Compound, Symmetry, System, Theory, Remark, Result, experiment
LiCaN, "Pnma, #62", "(001) in-plane biaxial strain of +2%, no out-of-plane cell relaxation", GGA-PBEsol, -, "ΔE vs. the undeformed cell 5.433 meV per atom; average in-plane normal stress (+ tensile, − compressive) 3.337 GPa", -
wurtzite AlSb, "P63mc, #186", -, GGA-PBEsol, -, V/N 29.1 A^3/atom, AlSb (F-43m): volume = 28.86 Å³/atom (diffraction)
TaW6Mo, "R-3m, #166", applied [0001]–[1-100] shear of +4.5%, optB88-vdW, -, density of states N(E) averaged over approximately EF ± 0.2 eV 0.413 states/eV per atom, -
GeSi2, P3m1, -, PW91, -, V/N 21.9 A^3/atom, -
MnFeNi6, P4/mmm, +1.2% biaxial strain in the (110) plane, PET-OMat-S (machine-learned potential), -, "ΔE vs. the undeformed cell 3.564 meV per atom; average in-plane normal stress (+ tensile, − compressive) 4.229 GPa", -
CoNiI4, "C2/m, #12", "(100) in-plane biaxial strain of +3%, no out-of-plane cell relaxation", rev-vdW-DF2, -, "density of states N(E) averaged over approximately EF ± 0.2 eV 0.767 states/eV per atom; spin polarization near EF 47.45 %; highest spin magnetic moment among all atomic sites 1.140 μB; ΔE vs. the undeformed cell 13.73 meV per atom; average in-plane normal stress (+ tensile, − compressive) 2.572 GPa", -
WMoSe4, -, "sheet, isotropic in-plane strain of +1.5%", GGA-PBE, -, E_vac − E_VBM 5.25 eV, -
Li2CoRhO4, C2/m, "-1.5% biaxial strain in the (100) plane, other dimensions held", SCAN, doubtful: it includes the strain energy of another functional's geometry, ΔE vs. the undeformed cell -3.943 meV per atom, -
K2BiSbS4, C2/m, -, PET-OMat-S (machine-learned potential), -, V/N 27.2 A^3/atom, -
NaSr2SiI, P4mm, -, vdW-DF-C09, -, wavenumber of the lowest-lying optical phonon at the Brillouin zone centre (negative if imaginary) 43.07 cm-1, -
CsTlBr3, "Fm-3m, #225", -, vdW-DF2, -, V/N 44.3 A^3/atom, -
Ga5P2As2Sb, Imm2, -, SevenNet-l3i5+D3(BJ) (machine-learned potential), -, modulus of rigidity (Hill average) 29.70 GPa; VRH Young's modulus 77.70 GPa; Voigt-Reuss-Hill Poisson ratio ν_VRH 0.308; empirical Vickers hardness estimate 4.485 GPa; vL (polycrystal) 4.632 km s⁻¹; isotropic aggregate VS 2.440 km s⁻¹, -
SnMoSSe3, "P3m1, #156", -, rev-vdW-DF2, -, V/N 22.2 A^3/atom, -
RuPdNi2Ge4, "Pm, #6", biaxially strained by +1% in the (001) plane, LDA, -, density of states N(E) averaged over approximately EF ± 0.2 eV 0.382 states/eV per atom, -
GaAl2P2Sb, "P3m1, #156", -, PET-OMat-S (machine-learned potential), -, V/N 23.7 A^3/atom, -
NbWCAs, "Pmma, #51", -, PET-MAD-S 1.6 (machine-learned potential), -, modulus of rigidity (Hill average) 78.06 GPa; VRH Young's modulus 205.2 GPa; Voigt-Reuss-Hill Poisson ratio ν_VRH 0.314; vL (polycrystal) 5.202 km s⁻¹; isotropic aggregate VS 2.708 km s⁻¹; ΘD (elastic) 372.7 K, -
In3ScAl2N6, "P31m, #157", -0.8% uniaxial deformation along [11-20], AM05, -, hole effective mass mh* harmonically averaged over directions 0.534 mₑ; ΔE vs. the undeformed cell 0.451 meV per atom; longitudinal stress in uniaxial tension (+) or compression (−) -1.312 GPa, -
Hf4ZrN5, "R-3m, #166", -, rev-vdW-DF2, -, density of states N(E) averaged over approximately EF ± 0.2 eV 0.299 states/eV per atom, -
Pb2ZrHfO6, "P4/mmm, #123", -, r²SCAN, doubtful, effective mass of electrons 0.29 mₑ, -
Ni2Cu3, "R-3m, #166", +1% uniaxial deformation along [0001], GGA-PBEsol, -, mean transverse normal strain -0.241 %, -
B1 LaTe, -, -, GGA-PBE, -, density of states N(E) averaged over approximately EF ± 0.2 eV 0.790 states/eV per atom; mean carrier speed at the Fermi energy 5.554 10⁵ m/s; modulus of rigidity (Hill average) 22.43 GPa; VRH Young's modulus 59.18 GPa; elastic stiffness constant C11 138.1 GPa; elastic stiffness constant C12 12.61 GPa, -
WSnO4, "P4/mmm, #123", "(110) in-plane biaxial strain of +2.4%, no out-of-plane cell relaxation", PET-OMAD-S (machine-learned potential), -, "ΔE vs. the undeformed cell 19.30 meV per atom; average in-plane normal stress (+ tensile, − compressive) 11.39 GPa", -
Ga2CS, R3m, +1% uniaxial strain along [0001], GGA-PBE, -, wavenumber of the lowest-lying optical phonon at the Brillouin zone centre (negative if imaginary) 100.8 cm-1, -
NaInS2, "R-3m, #166", cell parameters taken from NaBiS2, GGA-PBEsol, -, wavenumber of the lowest-lying optical phonon at the Brillouin zone centre (negative if imaginary) 85.24 cm-1, -